Task: estimate the hybrid DFT (HSE06) result for InGaSeS₂ [Cc, no. 9].
Answer: maximum phonon frequency ω_max at Γ (HSE06, no NAC) 387 1/cm, HSE06 integrated intensity of the strongest infrared band 365 km/mol per formula unit, HSE06 total integrated infrared absorption intensity per unit volume 10.96 km/mol per Å³, fraction of the total IR intensity in the strongest line (HSE06) 26 % and position of the strongest IR peak (HSE06) 282 1/cm

Q: What does hybrid DFT (HSE06) give for Na2Al2Te3S [P1]?
A: The maximum phonon frequency ω_max at Γ (HSE06, no NAC) is 451 1/cm, the HSE06 integrated intensity of the strongest infrared band is 705 km/mol per formula unit, the HSE06 total integrated infrared absorption intensity per unit volume is 9.34 km/mol per Å³, the fraction of the total IR intensity in the strongest line (HSE06) is 31 % and the position of the strongest IR peak (HSE06) is 380 1/cm.

Task: estimate the hybrid DFT (HSE06) result for Tl₃Cu₃Ta₂S₈ [C2, no. 5] (remark: relaxed again to a volume 9% larger than its try's).
Answer: maximum phonon frequency ω_max at Γ (HSE06, no NAC) 438 1/cm, HSE06 Raman efficiency of the most intense line between 150 and 450 cm⁻¹ 402.2 10⁻⁹ per cm and steradian, sum of HSE06 scattering efficiencies of all Raman peaks from 150 to 450 cm⁻¹ excluding longitudinal optical phonons 1599.2 10⁻⁹ per cm and steradian, area of the most intense Raman band in the 150–450 cm⁻¹ range as a percentage of the full-spectrum area (HSE06) 17 % and HSE06 frequency of the most intense Raman mode in the 150–450 cm⁻¹ range 438 1/cm

Task: estimate the hybrid DFT (HSE06) result for Li3FeF6 [R-3].
Answer: maximum phonon frequency ω_max at Γ (HSE06, no NAC) 565 1/cm, HSE06 integrated intensity of the strongest infrared band 608 km/mol per formula unit, HSE06 total integrated infrared absorption intensity per unit volume 31.32 km/mol per Å³ and fraction of the total IR intensity in the strongest line (HSE06) 18 %

Task: estimate the hybrid DFT (HSE06) result for Ag₂BeSnTe₄ [I4̄2m, no. 121].
Answer: maximum phonon frequency ω_max at Γ (HSE06, no NAC) 452 1/cm, HSE06 integrated intensity of the strongest infrared band 747 km/mol per formula unit, HSE06 total integrated infrared absorption intensity per unit volume 5.81 km/mol per Å³, fraction of the total IR intensity in the strongest line (HSE06) 53 % and position of the strongest IR peak (HSE06) 373 1/cm

Task: estimate the hybrid DFT (HSE06) result for rosiaite-type MnSb₂O₆.
Answer: maximum phonon frequency ω_max at Γ (HSE06, no NAC) 679 1/cm, HSE06 integrated intensity of the strongest infrared band 2287 km/mol per formula unit, HSE06 total integrated infrared absorption intensity per unit volume 53.22 km/mol per Å³, fraction of the total IR intensity in the strongest line (HSE06) 39 % and position of the strongest IR peak (HSE06) 530 1/cm

Q: What does hybrid DFT (HSE06) give for Cu₂ZnSnTe₃Se [Cm, no. 8]?
A: The maximum phonon frequency ω_max at Γ (HSE06, no NAC) is 212 1/cm, the HSE06 integrated intensity of the strongest infrared band is 176 km/mol per formula unit, the HSE06 total integrated infrared absorption intensity per unit volume is 3.95 km/mol per Å³ and the fraction of the total IR intensity in the strongest line (HSE06) is 20 %.

Task: estimate the hybrid DFT (HSE06) result for Ca₂Mn₃O₈ [C2/m, no. 12].
Answer: maximum phonon frequency ω_max at Γ (HSE06, no NAC) 694 1/cm, HSE06 integrated intensity of the strongest infrared band 1933 km/mol per formula unit, HSE06 total integrated infrared absorption intensity per unit volume 83.09 km/mol per Å³ and fraction of the total IR intensity in the strongest line (HSE06) 16 %

Q: What does hybrid DFT (HSE06) give for Cs4P2Se9 [C2/c] (remark: relaxed again to a volume 9% larger than its try's)?
A: The maximum phonon frequency ω_max at Γ (HSE06, no NAC) is 492 1/cm, the HSE06 integrated intensity of the strongest infrared band is 496 km/mol per formula unit, the HSE06 total integrated infrared absorption intensity per unit volume is 3.11 km/mol per Å³ and the fraction of the total IR intensity in the strongest line (HSE06) is 28 %.

Q: What does hybrid DFT (HSE06) give for AgCuZnSiTe4 [I-4]?
A: The maximum phonon frequency ω_max at Γ (HSE06, no NAC) is 357 1/cm, the HSE06 integrated intensity of the strongest infrared band is 397 km/mol per formula unit, the HSE06 total integrated infrared absorption intensity per unit volume is 4.63 km/mol per Å³, the fraction of the total IR intensity in the strongest line (HSE06) is 38 % and the position of the strongest IR peak (HSE06) is 346 1/cm.

Task: estimate the hybrid DFT (HSE06) result for B1 LuN.
Answer: maximum phonon frequency ω_max at Γ (HSE06, no NAC) 224 1/cm, HSE06 integrated intensity of the strongest infrared band 3786 km/mol per formula unit, HSE06 total integrated infrared absorption intensity per unit volume 140.72 km/mol per Å³, fraction of the total IR intensity in the strongest line (HSE06) 100 % and position of the strongest IR peak (HSE06) 224 1/cm
Experimentally, LuN (Fm-3m) has a highest zone-centre phonon of 273 cm⁻¹ (film, far-infrared FTIR).

Task: estimate the hybrid DFT (HSE06) result for ferroelectric LiNbO₃ [R3c, no. 161].
Answer: maximum phonon frequency ω_max at Γ (HSE06, no NAC) 915 1/cm, HSE06 integrated intensity of the strongest infrared band 2166 km/mol per formula unit, HSE06 total integrated infrared absorption intensity per unit volume 144.73 km/mol per Å³, fraction of the total IR intensity in the strongest line (HSE06) 28 % and position of the strongest IR peak (HSE06) 582 1/cm
Measurements on LiNbO3 (R-3) find a highest zone-centre phonon of 738 cm⁻¹ (powder, Raman scattering).

Q: What does hybrid DFT (HSE06) give for Cu₂AlBSe₄ [I4̄, no. 82]?
A: The maximum phonon frequency ω_max at Γ (HSE06, no NAC) is 568 1/cm, the HSE06 integrated intensity of the strongest infrared band is 658 km/mol per formula unit, the HSE06 total integrated infrared absorption intensity per unit volume is 12.45 km/mol per Å³, the fraction of the total IR intensity in the strongest line (HSE06) is 34 % and the position of the strongest IR peak (HSE06) is 568 1/cm.

Task: estimate the hybrid DFT (HSE06) result for BiCu₃Co₄O₁₂ [Im3̄, no. 204].
Answer: maximum phonon frequency ω_max at Γ (HSE06, no NAC) 700 1/cm, HSE06 integrated intensity of the strongest infrared band 5056 km/mol per formula unit, HSE06 total integrated infrared absorption intensity per unit volume 57.49 km/mol per Å³, fraction of the total IR intensity in the strongest line (HSE06) 49 % and position of the strongest IR peak (HSE06) 619 1/cm

Task: estimate the hybrid DFT (HSE06) result for Li3RhH4 [Cmcm].
Answer: maximum phonon frequency ω_max at Γ (HSE06, no NAC) 1904 1/cm, HSE06 integrated intensity of the strongest infrared band 1909 km/mol per formula unit, HSE06 total integrated infrared absorption intensity per unit volume 79.73 km/mol per Å³, fraction of the total IR intensity in the strongest line (HSE06) 33 % and position of the strongest IR peak (HSE06) 1565 1/cm

Task: estimate the hybrid DFT (HSE06) result for KAgZnTe₂ [I4̄m2, no. 119].
Answer: maximum phonon frequency ω_max at Γ (HSE06, no NAC) 160 1/cm, HSE06 integrated intensity of the strongest infrared band 412 km/mol per formula unit, HSE06 total integrated infrared absorption intensity per unit volume 4.41 km/mol per Å³, fraction of the total IR intensity in the strongest line (HSE06) 62 % and position of the strongest IR peak (HSE06) 95 1/cm

Q: What does hybrid DFT (HSE06) give for Sr₂CuF₆ [Cmce, no. 64]?
A: The maximum phonon frequency ω_max at Γ (HSE06, no NAC) is 507 1/cm, the HSE06 integrated intensity of the strongest infrared band is 291 km/mol per formula unit, the HSE06 total integrated infrared absorption intensity per unit volume is 13.42 km/mol per Å³ and the fraction of the total IR intensity in the strongest line (HSE06) is 16 %.

Q: What does hybrid DFT (HSE06) give for Ba₂AuBi [Fm3̄m, no. 225]?
A: The maximum phonon frequency ω_max at Γ (HSE06, no NAC) is 84 1/cm, the Raman scattering efficiency of the strongest peak above 50 cm⁻¹ (HSE06) is 3666.6 10⁻⁹ per cm and steradian, the HSE06 Raman efficiency summed over all non-longitudinal modes above 50 cm⁻¹ is 3666.6 10⁻⁹ per cm and steradian, the area of the dominant Raman line normalised to that of the whole spectrum, from the HSE06 hybrid functional is 100 % and the position of the strongest Raman peak (HSE06) is 84 1/cm.

Task: estimate the hybrid DFT (HSE06) result for PbCuAsS3 [Pmn21].
Answer: maximum phonon frequency ω_max at Γ (HSE06, no NAC) 385 1/cm, HSE06 Raman efficiency of the most intense line between 150 and 450 cm⁻¹ 1460.5 10⁻⁹ per cm and steradian, sum of HSE06 scattering efficiencies of all Raman peaks from 150 to 450 cm⁻¹ excluding longitudinal optical phonons 4876.2 10⁻⁹ per cm and steradian, area of the most intense Raman band in the 150–450 cm⁻¹ range as a percentage of the full-spectrum area (HSE06) 17 % and HSE06 frequency of the most intense Raman mode in the 150–450 cm⁻¹ range 377 1/cm

Q: What does hybrid DFT (HSE06) give for NaSnSbTe₃ [P3m1, no. 156]?
A: The maximum phonon frequency ω_max at Γ (HSE06, no NAC) is 165 1/cm, the Raman scattering efficiency of the strongest peak above 50 cm⁻¹ (HSE06) is 117186 10⁻⁹ per cm and steradian, the HSE06 Raman efficiency summed over all non-longitudinal modes above 50 cm⁻¹ is 326438 10⁻⁹ per cm and steradian, the area of the dominant Raman line normalised to that of the whole spectrum, from the HSE06 hybrid functional is 36 % and the position of the strongest Raman peak (HSE06) is 61 1/cm.

Q: What does hybrid DFT (HSE06) give for Fe₄Ti₂O₉ [Cc, no. 9]?
A: The maximum phonon frequency ω_max at Γ (HSE06, no NAC) is 751 1/cm, the Raman scattering efficiency of the strongest peak above 50 cm⁻¹ (HSE06) is 3418.3 10⁻⁹ per cm and steradian, the HSE06 Raman efficiency summed over all non-longitudinal modes above 50 cm⁻¹ is 37765.0 10⁻⁹ per cm and steradian, the area of the dominant Raman line normalised to that of the whole spectrum, from the HSE06 hybrid functional is 9 % and the position of the strongest Raman peak (HSE06) is 140 1/cm.

Task: estimate the HSE06+D3 result for LiPbCl₃ [Cmc2₁, no. 36].
Answer: maximum phonon frequency ω_max at Γ (HSE06, no NAC) 370 1/cm, fraction of the total IR intensity in the strongest line (HSE06) 21 %, HSE06 integrated intensity of the strongest infrared band 254 km/mol per formula unit and HSE06 total integrated infrared absorption intensity per unit volume 9.35 km/mol per Å³

Q: What does hybrid DFT (HSE06) give for ZnInAsSe [R3m, no. 160]?
A: The maximum phonon frequency ω_max at Γ (HSE06, no NAC) is 235 1/cm, the HSE06 integrated intensity of the strongest infrared band is 270 km/mol per formula unit, the HSE06 total integrated infrared absorption intensity per unit volume is 7.63 km/mol per Å³ and the fraction of the total IR intensity in the strongest line (HSE06) is 34 %.

Q: What does hybrid DFT (HSE06) give for Li₄NCl [R3̄m, no. 166]?
A: The maximum phonon frequency ω_max at Γ (HSE06, no NAC) is 633 1/cm, the Raman scattering efficiency of the strongest peak above 50 cm⁻¹ (HSE06) is 155.2 10⁻⁹ per cm and steradian, the HSE06 Raman efficiency summed over all non-longitudinal modes above 50 cm⁻¹ is 402.7 10⁻⁹ per cm and steradian and the area of the dominant Raman line normalised to that of the whole spectrum, from the HSE06 hybrid functional is 39 %.